| Crystal | Space group | experiment | Method | Remark | Formation energy from the elements [eV per atom] |
|---|---|---|---|---|---|
| W₆AlGe | Pm3̄ | - | DFT (r2SCAN) | - | 0.02 |
| TiAuAg₂ | I4/mmm | - | DFT (LDA) | doubtful: it includes the strain energy of another functional's geometry | -0.10 |
| LiBO₂ | Cc | LiBO2 (P21/c): formation enthalpy = -1032.2 kJ/mol, or -2.6745 eV/atom (298.15 K) | DFT (r2SCAN) | - | -2.54 |
| MnScAlS₂Se₂ | P1 | - | DFT (LDA) | - | -1.06 |
| V₄SiSe₈ | F4̄3m | - | DFT (LDA) | doubtful: it includes the strain energy of another functional's geometry | -0.71 |
| TaCoAl | Imma | - | GAM | - | -0.34 |
| Ga₃AlBN₅ | R3m | - | rev-vdW-DF2 | doubtful: it includes the strain energy of another functional's geometry | -0.71 |
| TiPdSi | P-62m | - | SCAN+rVV10 | - | -0.91 |
| Ti₆Al₂O | Fm3̄m | - | r2SCAN+D3(BJ) | - | -0.93 |
| HfTa₃Cr₈ | P4̄m2 | - | DFT (PBEsol) | - | -0.12 |
| MgZn₆Se₆Te | R3m | - | PET-OMat-S+D3(BJ) (machine-learned potential) | - | -0.65 |
| LaCoAs | I41md | - | DFT (PBEsol) | - | -0.88 |
| HfZrCu₂ | P4mm | - | DFT (r2SCAN) | - | -0.14 |
| Mg₃Sc₄Cu | P4/mmm | - | SevenNet-0 (machine-learned potential) | doubtful: it relaxed to a cell whose proportions differ from the given one's by over 8% | -0.12 |
| TlTaF6 | R-3m | - | DFT (PBEsol) | - | -2.95 |
| SrIr₂O₆ | P3̄1m | - | vdW-DF2 | doubtful: it includes the strain energy of another functional's geometry | -1.57 |
| ZrMo₅C₆ | P4/mmm | - | WC | doubtful: it includes the strain energy of another functional's geometry | -0.09 |
| Ge5C3 | Cm | - | hybrid DFT (HSE06) | - | 0.67 |
| NaBeP | P4/nmm | - | mBEEF | - | -0.57 |
| Mg₃Au₄Zn | P4/mmm | - | GAM | - | -0.33 |
| MgCaZn3Se5 | Imm2 | - | DFT (r2SCAN) | - | -1.17 |
| Rb₂NaZnF₆ | Fm3̄m | - | hybrid DFT (HSE06) | - | -2.39 |
| WSe₂ | P4₂/mnm | WSe2 (P63/mmc): formation enthalpy = -190 kJ/mol, or -0.64 eV per atom (at 298 K) | AM05 | doubtful: it includes the strain energy of another functional's geometry | -0.06 |
| TlGaSSe | R3m | - | MACE-MPA-0+D3(BJ) (machine-learned potential) | - | -0.37 |